Simulation summary

According to LDA, Mg$_{3}$CdS$_{2}$Te$_{2}$ in Pm has an energy of formation of -0.96 eV/atom.
According to PBEsol, PdAl$_{2}$F$_{6}$ (palladium aluminum fluoride) in Fm-3m has an energy of formation of -1.23 eV/atom.
According to HSE06, ordered Sn$_{0.2}$Si$_{0.8}$ in R-3m has a calculated band gap of 0.58 eV.
At the r2SCAN level, Sc$_{2}$AlN$_{3}$ (scandium aluminum nitride) in Pmmn (remark: without LO-TO splitting) shows a top optical phonon of 735 cm-1.
At the PET-OMAD-S (machine-learned potential) level, CaC2 in P42/mnm shows a volume of 16.9 Å³/atom. Measurements on CaC2 (P-1) find a volume of 16.32 Å³/atom (diffraction).
According to WC, rock-salt aluminum nitride (+0.5% biaxial strain parallel to (001)) has a volume of 8.4 Å³/atom. Experiment gives unstrained AlN (P63mc) a volume of 10.43 Å³/atom (diffraction).
At the rVV10 level, ordered SrS$_{0.2}$Se$_{0.8}$ in I4/mmm (remark: doubtful: it includes the strain energy of another functional's geometry) shows an energy of formation of -2.15 eV/atom.
At the PBEsol level, LaCuO$_{2}$ (lanthanum copper oxide) in Pmma shows a lowest optical phonon at the zone centre (negative if imaginary) of -90.89 cm⁻¹.
At the PET-OMat-S (machine-learned potential) level, ordered Mo$_{0.25}$W$_{0.75}$ in Immm (-2% biaxial strain parallel to (010)) (remark: without LO-TO splitting) shows a top optical phonon of 260 cm-1.
At the r2SCAN level, Hg$_{4}$SSe$_{2}$Te in P4/mmm shows a volume of 24.5 Å³/atom.
According to MACE-MPA-0 (machine-learned potential), TiNiSb (titanium nickel antimonide) in F-43m has an energy of formation of -0.59 eV/atom.
According to DD-PBE0, wurtzite AlAs in P63mc (-1.2% uniaxial strain along [0001]) has a calculated band gap of 2.26 eV. As measured, unstrained AlAs (F-43m) has a band gap of 2.16 eV (298 K).